DFT results

HISS+SOC predicts that the (010) surface plane of monoclinic AlGa5P4As2 in Cm, No. 8 (11.7 Å thick) has a computed band gap of 2.0 eV.
HSE06+D3(BJ) gives monoclinic tantalum telluride (Ta2Te3) in C2/m, No. 12 a computed band gap of 0.0 eV.
PBEsol gives Sc2SbTe in R-3m a computed band gap of 0.0 eV.
HSE06 predicts that Hf2TeSe7 in Pm has a computed band gap of 0.0 eV.
DD-PBE0 gives GaN in P-6m2 a computed band gap of 2.6 eV. In experiments on GaN (phase not stated), the band gap is 3.4 eV (direct, approximate).
BLYP predicts that a slab cut parallel to the (10-10) plane of La-Ru-In compound La3RuIn (thickness ≈ 13 Å, indices referred to the ordered cell, Sc substituted for the outermost La) has a computed band gap of 0.0 eV.
r2SCAN gives a slab cut parallel to the (100) plane of yttrium iron germanide (YFe4Ge2) (slab thickness of about 7 Å) a computed band gap of 0.0 eV.
HSE06 gives the (11-20) surface plane of rhombohedral Ir-Pt compound Ir3Pt in R-3m, No. 166 (6.8 Å thick) a computed band gap of 0.0 eV.
mBEEF gives the (100) surface plane of tetragonal Sr-Mg-Au compound SrMgAu5 in I-4m2, No. 119 (10.7 Å thick) a computed band gap of 0.0 eV.
HSE06 gives the (001) surface plane of monoclinic Y-Sc compound Y3Sc2 in C2/c, No. 15 (8.3 Å thick) a computed band gap of 0.0 eV.
PBEsol predicts that the (100) surface plane of orthorhombic lanthanum monogermanide in Cmcm, No. 63 (11.3 Å thick) has a computed band gap of 0.0 eV. Measurements on bulk LaGe (Pnma) find a band gap of 0 eV (a metal, no gap).
r2SCAN gives PtAgCu2 in R-3m a computed band gap of 0.0 eV.
SOGGA11-X gives monoclinic Sn2Sr4SbP3 in Cm, No. 8 a computed band gap of 2.0 eV.
HSE06 gives the (001) surface plane of B-tantala in C2/c, No. 15 (8.0 Å thick) a computed band gap of 4.4 eV. In experiments on Ta2O5 (phase not stated), the band gap is 4.0 eV (n-type).
HSE06 predicts that monoclinic Nb-Cr-Mn-Ru compound NbCr2Mn3Ru6 in C2/m, No. 12 has a computed band gap of 0.0 eV.
WC predicts that the (100) surface plane of tetragonal lutetium silver telluride (LuAgTe2) in P-421m, No. 113 (13.7 Å thick) has a computed band gap of 0.9 eV.
HSE06 gives a slab cut parallel to the (0001) plane of Ti-V-Mo compound Ti2VMo2 (thickness ≈ 14 Å, indices referred to the ordered cell, Sc substituted for the outermost Ti) a computed band gap of 0.0 eV.
GW (G0W0 from HSE06) predicts that monoclinic GaAl2InP3As in Pm, No. 6 has a computed band gap of 2.3 eV.
GLLB-SC gives monoclinic HgCd5S3Te3 in Cm, No. 8 a computed band gap of 0.9 eV.
HSE06 gives monoclinic Ga5AlIn2B2P10 in Cm, No. 8 a computed band gap of 0.9 eV.
HSE12s gives the (001) surface of BaPtAl2 in Cmcm (3.7 Å film) a computed band gap of 0.0 eV.
vdW-DF2 predicts that monoclinic Zn4LuY3P4O4 in Pm, No. 6 has a computed band gap of 1.3 eV.
PBEsol predicts that a slab cut parallel to the (010) plane of Ca-Pd compound Ca3Pd (approx. thickness 10 Å, Sr instead of the outermost Ca) has a computed band gap of 0.0 eV.
HSE06+D3 gives monoclinic Zr2Se3Te in C2/m, No. 12 a computed band gap of 0.4 eV.